Formula & Symmetry & Theory & Volume per atom [Å³/atom] & lab value \\
\hline
PbGe$_{10}$Te$_6$ & R$\bar{3}$m, rhombohedral & r2SCAN+rVV10 & 26.7 & - \\
NiS & P4$_2$/m, tetragonal & PBE & 14.7 & NiS (R3m): volume 13.96 Å³/atom (diffraction) \\
HfMnIr$_2$ & Fm$\bar{3}$m, cubic & r²SCAN & 15.9 & - \\
HB$_3$O$_5$ & P2$_1$, monoclinic & PBE & 7.2 & - \\
YIrBe & Pnma, orthorhombic & r²SCAN & 16.8 & - \\
Cd$_3$MnSe$_4$ & P$\bar{4}$3m, cubic & r²SCAN & 27.9 & - \\
KOH & P4/nmm, tetragonal & r²SCAN & 13.5 & KOH (P21/c): volume 14.04 Å³/atom (diffraction) \\
FeGaO$_3$ & Cm, monoclinic & r²SCAN & 10.8 & - \\
Y2Ni2Sn & P4/mbm & r²SCAN & 19.8 & - \\
Ni$_3$SnP$_6$ & Pmma, orthorhombic & r²SCAN & 15.4 & - \\
TiTaCo$_6$ & Amm2, orthorhombic & r²SCAN & 12.0 & - \\
CsCr$_5$Se$_8$ & C2/m, monoclinic & r²SCAN & 22.4 & - \\